DFT results

CsSeS3 (space group P1)
functional: r2SCAN+rVV10
ρ_calc: 3.22 g/cm3
crystal binding energy relative to isolated atoms: 3.04 eV atom⁻¹

Hf3GeO8 (space group I-42m, no. 121)
functional: HSE06
calculated minimum direct band gap: 6.57 eV
calculated band gap with SOC: 6.36 eV
ρ_calc: 9.44 g/cm3
formation energy with respect to competing phases: 16 meV per atom

Li2C2 (lithium carbide) (space group Cmce, no. 64)
functional: HSE06
calculated energy band gap: 4.7 eV

(0001)-oriented Ta2Mo2O11 surface (space group R-3m, no. 166)
functional: r2SCAN+rVV10
VBM depth below vacuum (semi-local functional): 9.01 eV
CBM depth below vacuum (semi-local functional): 5.91 eV

YPd3Ag2Hg (space group Cmmm, no. 65)
functional: r²SCAN
total magnetic moment per atom: 0.0 Bohr magnetons per atom

(021)-oriented Ba2Sr3NiCu4 surface (space group Cmcm, no. 63)
functional: r²SCAN
workfunction: 2.5 eV

SrO (strontium oxide) (space group P6_3/mmc, no. 194)
functional: HSE06
formation energy: -2.7 eV atom⁻¹
observed: SrO (Fm-3m): formation enthalpy = -592 kJ/mol (298 K, Kubaschewski thermochemical tables)

Ba4Al6O12Te (space group I-43m, no. 217)
functional: r2SCAN+rVV10
K_0: 91 GPa

KCr6Te8 (space group P-3, no. 147)
functional: r²SCAN
formation energy: -0.5 eV atom⁻¹

Li2SrSiO4 (lithium strontium orthosilicate) (space group P3_121, no. 152)
functional: r2SCAN+U ΔSCF, scaled to measurement
est. first 4f-to-5d transition energy of Ce(III) in absorption: 3.34 eV

WP (tungsten phosphide) (space group P-6m2, no. 187)
functional: r²SCAN
K_0: 255 GPa

(100)-oriented Ga2(NH2)F5 surface (space group C2, no. 5)
functional: r²SCAN
γ_surf: 0.7 J m⁻²

V3Mn5Si16 (space group C2/m, no. 12)
functional: r²SCAN
calculated energy band gap: 0.0 eV

Ta3Ru8Al3Sn2 (space group R-3m)
functional: r2SCAN+rVV10
cell volume per atom: 15 Å3/atom

HfTiNb2C4 (space group P2/m)
functional: r²SCAN
ρ_calc: 8.46 g/cm3
formation energy with respect to competing phases: 20 meV per atom
crystal binding energy relative to isolated atoms: 7.64 eV atom⁻¹
N(E_F): 0.31 per eV per atom

BaTh2(CN2)2N2 (space group R-3m, no. 166)
functional: HSE06
calculated energy band gap: 3.0 eV